{"formula": "monoclinic ordered In0.75Ga0.125Al0.125P", "sg": "No. 6", "xc": "PBE0@PBE", "theoretical band gap [eV]": 2.21}
{"formula": "Zn3Sn2Se2Te3", "sg": "I4mm", "case": "at 2 GPa", "xc": "LDA", "volume [Å³ per atom]": 23.2}
{"formula": "monoclinic FeSbTe4", "sg": "No. 10", "case": "+1.8% shear, axes [010] and [001]", "xc": "rev-vdW-DF2", "density of states within about 0.2 eV of the Fermi level [states/eV per atom]": 0.576, "energy relative to the unstrained cell [meV/atom]": 1.001, "shear stress [GPa]": 0.663}
{"formula": "GeWO5", "sg": "Amm2", "xc": "PBE", "formation energy [eV per atom]": -1.69}
{"formula": "C15 ZrMo2", "sg": "Fd-3m", "case": "+1.6% uniaxial strain along [110]", "xc": "r2SCAN", "volume [Å³ per atom]": 18.4, "observed": "unstrained ZrMo2 (Fd-3m): volume 17.92 Å³/atom (diffraction)"}
{"formula": "tetragonal Bi2O2Se", "sg": "No. 139", "xc": "PBE", "remark": "doubtful", "hole mass (harmonic mean over directions) [m_e]": 0.478, "observed": "hole mass 0.3 m_e (single crystal, transverse, ARPES)"}
{"formula": "rhombohedral Pb4CuSe4S4", "sg": "No. 160", "case": "(0001) plane strained biaxially by +2.4%", "xc": "PBE+D3", "density of states within about 0.4 eV of the Fermi level [states/eV per atom]": 0.506}
{"formula": "cubic Ge3N4", "sg": "No. 220", "xc": "PBE", "electron effective mass [electron masses]": 0.20}